Simulation summary

| Formula | Space group | System | Method | V/N [Å³/atom] | measured |
|---|---|---|---|---|---|
| SnTe (stannous telluride) | R-3m | -0.75% biaxial strain in the (0001) plane | rVV10 | 35 | unstrained SnTe (Fm-3m): volume = 31.45 Å³/atom (diffraction) |
| ordered Hf0.5Ti0.5Te2 | P2/m | at 4.5 GPa | HSE06+D3(BJ) | 24 | - |
| BaPt | P63/mmc | - | GGA-PBEsol | 29 | volume = 30.01 Å³/atom (293 K, diffraction) |
| GaAlN2 | P4/nmm | +0.8% biaxial strain in the (001) plane | revTPSS | 9 | - |
| Cd3Al2Te6 | R3 | - | MACE-MPA-0 (machine-learned potential) | 36 | - |
| In2Ga2PSbAs2 | Pm | - | r²SCAN | 26 | - |
| Ta4Pd | Fmmm | - | PET-OMAD-S (machine-learned potential) | 17 | - |
| TlCu3S2 | C2/m | - | PET-OMat-S (machine-learned potential) | 18 | - |
| SrRhSn | P4/nmm | - | r2SCAN+rVV10 | 25 | - |
| two-layer pseudowollastonite (monocalcium silicate) | C2/c | -1.2% uniaxial strain along [001] | rigid-ion Morse (force field) | 13 | unstrained CaSiO3 (C2/c): volume = 13.27 Å³/atom (diffraction) |
| Ba6ZrS8 | Fm-3m | - | vdW-DF3-opt1 | 32 | - |
| CdSe (cadmium(II) selenide) | P3221 | - | PET-MAD-S 1.6+D3(BJ) (machine-learned potential) | 25 | CdSe (P63mc): volume = 28.05 Å³/atom (diffraction) |
| AlN (aluminium nitride) | - | -2.25% biaxial strain in the (11-20) plane | revTPSS | 10 | unstrained AlN (P63mc): volume = 10.43 Å³/atom (diffraction) |
| CsZnSbBr6 | P312 | - | SCAN+rVV10 | 38 | - |
| L12 NbRu3 | Pm-3m | -0.8% biaxial strain in the (111) plane | PET-OMat-S (machine-learned potential) | 15 | - |
| BaHfSb2O8 | P-3m1 | - | r2SCAN+D3(BJ)-ATM | 18 | - |